DFT results

According to DFT (PBE), rock salt TiC [Fm3̄m] has an orientation-averaged shear modulus G of 180 GPa, an isotropic modulus of elasticity E of 435 GPa, a Poisson's ratio (polycrystalline average) of 0.212, an elastic modulus C11 of 512 GPa, an elastic modulus C12 of 121 GPa and an elastic modulus C13 of 121 GPa. In the lab, TiC (Fm-3m) shows a shear modulus of 182 GPa (isotropic average of measured elastic constants), a Young's modulus of 440 GPa, a Poisson's ratio of 0.17 (sound velocity), a C11 of 500 GPa (NaCl structure) and a C12 of 110 GPa (single crystal).
At the DFT (PBEsol) level, L12 Rh₃Ti shows a speed of sound for longitudinal waves of 6.47 km/s, a transverse sound velocity of 3.65 km/s and a characteristic Debye temperature Θ of 500 K. In experiments on Rh3Ti (Pm-3m), the Debye temperature is 526 K (calorimetric).
According to DFT (PBE), C15 Co₂Hf has a total magnetic moment per atom of 0.41 μB per atom.
According to LAK, cyanospinel K₂CdC₄N₄ has an E_f of -0.15 eV/atom.
At the r²SCAN+D4 level, Mg48Si34O85(OH)62 [Pm] shows a calculated minimum vertical gap between the valence and conduction bands of 5.16 eV.
According to HSEsol, wurtzite CdSe [P63mc] has a B_0 of 55 GPa. As measured, CdSe (P63mc) has a bulk modulus of 53 GPa (wurtzite).
At the HSE06+D3 level, CrC₆O₆ [Pnma] (remark: D3 may have made this false) shows an E_f of -0.69 eV/atom.
At the LC-ωPBE level, CsSbSe₂ [P2₁/c] (using the r2SCAN-rVV10 relaxed structure) shows a calculated minimum vertical gap between the valence and conduction bands of 6.46 eV.
At the AM05 level, L21 InTiPd₂ shows a mean atomic volume of 16.0 A^3/atom.
According to optB88-vdW, Bi₁₂GeO₂₀ [I23] has a mean atomic volume of 16.2 A^3/atom. In experiments on it, the volume is 15.82 Å³/atom (diffraction).
According to r2SCAN meta-GGA, AlTa₄C₃ MAX phase has an orientation-averaged shear modulus G of 159 GPa, an isotropic modulus of elasticity E of 393 GPa, a Poisson's ratio (polycrystalline average) of 0.236, an elastic modulus C11 of 462 GPa, an elastic modulus C12 of 159 GPa and an elastic modulus C13 of 152 GPa. In experiments on it, the shear modulus is 132 GPa (β, 413 MAX phase), the Young's modulus is 324 GPa (β, 413 MAX phase) and the Poisson's ratio is 0.23 (β).
According to LAK, CoSb3 [Im-3] has a calculated E_gap of 0.38 eV. As measured, it has a band gap of 0.2 eV (skutterudite, approximate value).
At the DFT (PBE) level, alabandite (MnS) shows a spin magnetic moment μ_S on the manganese atom of 4.09 μB. Experiment gives it an ordered moment of 5 μB (α, for Mn, low temperature, neutron diffraction).
At the HSEsol level, CdI2-type MnI₂ shows a unit cell dimension a of 4.105 Å and a unit-cell parameter c of 7.020 Å. In experiments on MnI2 (P-3m1), a = 4.16, c = 6.82 Å (CdI2 type).
At the PBE0 level, xenotime YPO₄ shows an E_f of -3.20 eV/atom.
At the vdW-DF-cx level, olivine FeLiPO₄ shows a unit cell dimension a of 10.232 Å, a b of 5.997 Å and a unit-cell parameter c of 4.689 Å. When it is measured, a = 10.322, b = 6.003, c = 4.686 Å (olivine, Pnma setting, powder XRD refinement, on the paper's own axes).